Lattice constant a: calculated and measured

Ti4CoBi2 (I4/mcm): calculated: DFT (PBEsol) 10.44 Å; DFT (PBE) 10.6 Å | experiment: 10.506 Å (X-ray diffraction)
Rb2CrF6 (Fm-3m): calculated: DFT (r2SCAN) 8.481 Å; DFT (PBEsol) 8.468 Å | experiment: 8.51 Å (cubic); 8.506 Å (cubic); 8.523 Å (diffraction)
Rh2VSn (I4/mmm): calculated: OFR2 4.044 Å; PBE0 4.192 Å; DFT (PBE) 4.081 Å; hybrid DFT (HSE06) 4.188 Å; DFT-LDA 3.977 Å | experiment: 4.062 Å (diffraction); 4.062 Å (tetragonally distorted Heusler)
tetragonal CsN3 (I4/mcm): calculated: DFT (r2SCAN) 6.571 Å | experiment: 6.541 Å (diffraction)
Pt2Si (I4/mmm): calculated: PBE0 3.949 Å; hybrid DFT (HSE06) 3.933 Å; DFT (PBEsol) 3.93 Å; DFT-LDA 3.907 Å; DFT (r2SCAN) 3.943 Å | experiment: 3.93 Å (ZrH2 type); 3.948 Å (diffraction)
Nd3Tl (Pm-3m): calculated: DFT (PBE) 4.989 Å | experiment: 4.922 Å (diffraction); 4.934 Å (diffraction)
EuGe2-type CaSi2: calculated: DFT (r2SCAN) 3.88 Å; DFT (PBE) 3.891 Å; DFT (PBEsol) 3.87 Å | experiment: 3.85 Å (diffraction)
scheelite-type CeAsO4: calculated: DFT (PBEsol) 5.154 Å | experiment: 5.146 Å (powder X-ray diffraction)